First-principles data

Experimentally, SnNb3 (Pm-3n) has a volume of 18.42 Å³/atom (diffraction). When cubic SnNb3 is calculated with hybrid DFT (HSE06), the volume is 18 Å³ per atom.
In the lab, Bi4CsTe6 (C2/m) shows a volume of 36.49 Å³/atom (293 K, diffraction). When Bi4CsTe6 (space group C2/m, No. 12) is calculated with DFT (r2SCAN), the volume is 38 Å³ per atom.
In experiments on Bi3CsSe5 (Pnma), the volume is 32.86 Å³/atom (293 K, diffraction). When Bi3CsSe5 (space group Pnma, No. 62) is calculated with AM05, the volume is 33 Å³ per atom.
We ran revTPSS on 1T-HfTe2 and found that its volume is 30 Å³ per atom.
As measured, SnCoTi (F-43m) has a volume of 17.97 Å³/atom (diffraction). We ran revPBE on SnCoTi (space group F-43m, No. 216) and found that its volume is 18 Å³ per atom.
When AlRe2 (space group I4/mmm, No. 139) is calculated with r²SCAN+D4, the volume is 14 Å³ per atom.
In experiments on Na2MoO4 (Fd-3m), the volume is 13.50 Å³/atom (298 K, diffraction). When Na2MoO4 (space group Fd-3m) is calculated with DFT (r2SCAN), the volume is 13 Å³ per atom.
Measurements on Cu4O3 (I41/amd) find a volume of 12.09 Å³/atom (diffraction). When paramelaconite (Cu4O3) is calculated with r²SCAN+rVV10, the volume is 12 Å³ per atom.